DFT results

Measurements on unstrained CdTe (F-43m) find a volume of 34.01 Å³/atom (diffraction).
Task: estimate the bond-order (force field) result for cinnabar-type CdTe ((10-10)-plane biaxial strain: -1.5%).
Answer: cell volume per atom 30.0 A^3/atom

Q: What does PBE give for WMoN2 (Pmm2)?
A: The cell volume per atom is 10.3 A^3/atom.

Q: What does PBE+U give for triclinic Cr2CoV6O18 (P-1, #2)?
A: The cell volume per atom is 11.4 A^3/atom.

Task: estimate the PBE+U result for Sr3LaFeO6 (R-3c).
Answer: cell volume per atom 15.3 A^3/atom

When LaTiO3 (Pm-3m) at ambient pressure is measured, the volume is 12.05 Å³/atom (diffraction).
Task: estimate the LDA result for rhombohedral LaTiO3 (R-3c, #167) (at 2 GPa).
Answer: cell volume per atom 11.6 A^3/atom

Task: estimate the MACE-MPA-0+D3(BJ) (machine-learned potential) result for tetragonal MgTaNbO6 (P42nm, #102) ((001)-plane biaxial strain: +0.75%).
Answer: cell volume per atom 11.8 A^3/atom

Task: estimate the PBE result for orthorhombic PtPdSi2 (Pmn21, #31) ([010] axis strained uniaxially by +1%).
Answer: cell volume per atom 15.3 A^3/atom

Q: What does PET-MAD-S 1.6 (machine-learned potential) give for hexagonal ordered Ge1.5Sn1.5N4 (P-6, #174) ((0001)-plane biaxial strain: +1.2%)?
A: The cell volume per atom is 14.6 A^3/atom.

When unstrained PtGe (Pnma) is measured, the volume is 16.08 Å³/atom (diffraction).
Task: estimate the PBEsol result for MnP-type PtGe (Pnma, #62) ((001)-plane biaxial strain: +1%).
Answer: cell volume per atom 16.3 A^3/atom

Q: What does Stillinger-Weber (force field) give for tetragonal Zn4SSeTe2 (P-42m, #111)?
A: The cell volume per atom is 24.9 A^3/atom.

Task: estimate the GFN1-xTB (tight binding) result for hexagonal ordered W0.75Mo0.25S2 (P-6m2, #187).
Answer: cell volume per atom 17.1 A^3/atom

Experiment gives unstrained ScIn3 (Pm-3m) a volume of 22.18 Å³/atom (diffraction).
Q: What does PBEsol give for AuCu3-type ScIn3 ((111)-plane biaxial strain: -1.5%)?
A: The cell volume per atom is 21.7 A^3/atom.

Q: What does PBE give for tetragonal LiPdGa6 (P4/mmm, #123)?
A: The cell volume per atom is 19.0 A^3/atom.

Task: estimate the MACE-MPA-0 (machine-learned potential) result for orthorhombic HfZr2TiSi8 (Amm2, #38).
Answer: cell volume per atom 16.0 A^3/atom

Task: estimate the PBE result for tetragonal Ni9HgTl2 (I4mm, #107).
Answer: cell volume per atom 13.4 A^3/atom

In the lab, ZnO (P63mc) shows a volume of 11.90 Å³/atom (293 K, diffraction).
Q: What does MACE-MPA-0+D3(BJ) (machine-learned potential) give for ZnO (P42/mnm)?
A: The cell volume per atom is 12.7 A^3/atom.

Q: What does PET-MAD-S 1.6 (machine-learned potential) give for HfTiNb2N4 (Pmm2)?
A: The cell volume per atom is 10.7 A^3/atom.

Q: What does PBE+U give for trigonal Mn2BiI (P3m1, #156)?
A: The cell volume per atom is 29.5 A^3/atom.

Task: estimate the rigid-ion Morse (force field) result for Zn2SnSiO6 (R3) (+1% biaxial strain in the (0001) plane).
Answer: cell volume per atom 10.3 A^3/atom

Q: What does PET-MAD-S 1.6 (machine-learned potential) give for trigonal ZrSiC2 (P3m1, #156)?
A: The cell volume per atom is 13.4 A^3/atom.

Task: estimate the PBE result for trigonal Si2CGe (P3m1, #156).
Answer: cell volume per atom 15.6 A^3/atom

Task: estimate the PET-MAD-S 1.6+D3(BJ) (machine-learned potential) result for BiSc2N3 (Immm).
Answer: cell volume per atom 12.9 A^3/atom

Experiment gives BaO2 (I4/mmm) a volume of 16.52 Å³/atom (diffraction).
Task: estimate the PET-OMat-S (machine-learned potential) result for orthorhombic BaO2 (Cmcm, #63) (remark: doubtful: it relaxed to a cell whose proportions differ from the given one's by over 8%).
Answer: cell volume per atom 21.8 A^3/atom

Q: What does PBE give for orthorhombic Ag3Cu3Sn2 (Pmm2, #25)?
A: The cell volume per atom is 17.2 A^3/atom.

Task: estimate the PET-OMat-S (machine-learned potential) result for orthorhombic Tl2Ga2SeTe3 (Fmm2, #42).
Answer: cell volume per atom 31.4 A^3/atom

Task: estimate the PBE+D3(BJ) result for WMoSe2Te2 (P21/m) (+0.8% biaxial strain in the (001) plane).
Answer: cell volume per atom 22.9 A^3/atom

Task: estimate the MACE-MPA-0 (machine-learned potential) result for rhombohedral Zr2Rh4AlSb (R-3m, #166) ((0001)-plane biaxial strain: +1%).
Answer: cell volume per atom 17.0 A^3/atom

Task: estimate the PBEsol result for orthorhombic B3P2N (Cmc21, #36).
Answer: cell volume per atom 9.4 A^3/atom

Task: estimate the r2SCAN result for trigonal Ti3VAl2C2 (P3m1, #156) ((0001)-plane biaxial strain: -1%).
Answer: cell volume per atom 13.1 A^3/atom

Task: estimate the LDA result for hexagonal ordered W0.5Mo0.5Se2 (P-6m2, #187).
Answer: cell volume per atom 19.4 A^3/atom

Task: estimate the PBEsol result for orthorhombic PtNiSi2 (Pmn21, #31) (at 6 GPa).
Answer: cell volume per atom 13.0 A^3/atom

When CuAlO2 (R-3m) is measured, the volume is 10.04 Å³/atom (diffraction).
Q: What does r2SCAN give for 3R-CuAlO2?
A: The cell volume per atom is 9.9 A^3/atom.